Calculated properties

* orthorhombic Mg4O5Zn in Immm, pressure: 8 GPa: r²SCAN a 2.939 Å, lattice parameter b 4.152 Å, unit-cell edge length c 14.69 Å, ρ 4.496 g/cm³, ⟨dNN⟩ 2.066 Å, smallest first-neighbour distance of magnesium 2.055 Å
* monoclinic Al3Ga2InN6 in Cm, under biaxial strain of +3% in the (001) plane: r²SCAN a 5.716 Å, lattice parameter b 9.888 Å, unit-cell edge length c 5.076 Å, ρ 4.853 g/cm³, ⟨dNN⟩ 1.940 Å, smallest first-neighbour distance of indium 2.179 Å
* orthorhombic Mg2O4SnZn in Pmm2: r²SCAN a 4.153 Å, lattice parameter b 6.862 Å, unit-cell edge length c 3.337 Å, ρ 5.181 g/cm³, ⟨dNN⟩ 2.074 Å
* CaInO2Cl in C2/m: HSE a 11.18 Å, lattice parameter b 3.942 Å, unit-cell edge length c 8.662 Å, ρ 3.999 g/cm³, ⟨dNN⟩ 2.263 Å, cell angle beta (conventional cell) 104.7 degrees
* monoclinic Ga2InSeTe2 in Cm: r²SCAN+D3(BJ) a 17.44 Å, lattice parameter b 4.069 Å, unit-cell edge length c 10.98 Å, ρ 5.310 g/cm³, ⟨dNN⟩ 2.563 Å, cell angle beta (conventional cell) 109.1 degrees
* SnSi5C6 in P3m1, -1.6% biaxial strain in the (0001) plane: r²SCAN a 3.108 Å, unit-cell edge length c 15.65 Å, ρ 4.201 g/cm³, ⟨dNN⟩ 1.890 Å, smallest first-neighbour distance of tin 2.035 Å, longest Sn–X distance (X = first-shell neighbor) 2.195 Å
* cubic BiCoZr in F-43m: r²SCAN a 6.184 Å, ρ 10.09 g/cm³, ⟨dNN⟩ 2.678 Å, smallest first-neighbour distance of zirconium 2.678 Å, longest Zr–X distance (X = first-shell neighbor) 2.678 Å; vs experimental value: a = 6.174 Å (polycrystal, X-ray diffraction)
* rhombohedral Au2PdZn2 in R-3m, under biaxial strain of -1.5% in the (0001) plane: r²SCAN a 4.245 Å, unit-cell edge length c 14.71 Å, ρ 13.70 g/cm³, ⟨dNN⟩ 2.599 Å, smallest first-neighbour distance of gold 2.594 Å, longest Au–X distance (X = first-shell neighbor) 3.298 Å